Computed values

When Na2SnS3 (Cc) is calculated with r2SCAN meta-GGA, the average volume per atom is 24.5 Å³/atom.
We ran r2SCAN meta-GGA on triclinic Hf$_2$NbO$_8$Y (P1) and found that its average volume per atom is 11.8 Å³/atom.
When monoclinic Cl$_2$·H$_2$O (P2$_1$) is calculated with r2SCAN meta-GGA, the average volume per atom is 17.9 Å³/atom.
When orthorhombic ClF$_3$O$_2$ (Pnma) is calculated with r2SCAN meta-GGA, the average volume per atom is 14.1 Å³/atom.
We ran r2SCAN meta-GGA on orthorhombic Au$_2$Cs$_3$GaPt$_2$ (Pmmn) and found that its average volume per atom is 32.4 Å³/atom.
When InNaO$_6$Si$_2$ clinopyroxene is calculated with GGA-PBE, the average volume per atom is 12.1 Å³/atom. Measurements on InNaO6Si2 (C2/c) find a volume of 11.59 Å³/atom (diffraction).
When orthorhombic LiO$_4$TiV (Imma) is calculated with r2SCAN meta-GGA, the average volume per atom is 10.3 Å³/atom.
We ran r2SCAN meta-GGA on monoclinic I$_2$Mn$_2$Te (Cc) and found that its average volume per atom is 31.0 Å³/atom.
When ZrNI (Pmmn) is calculated with GGA-PBE, the average volume per atom is 27.4 Å³/atom.
When triclinic CaNbO$_3$ (P$\bar{1}$) is calculated with r2SCAN meta-GGA, the average volume per atom is 13.0 Å³/atom.
We ran r2SCAN meta-GGA on NiFeF7 (P-1) and found that its average volume per atom is 11.7 Å³/atom.
We ran r²SCAN+rVV10 on monoclinic Cl$_9$K$_2$Nb$_3$ (C2/m) and found that its average volume per atom is 24.8 Å³/atom.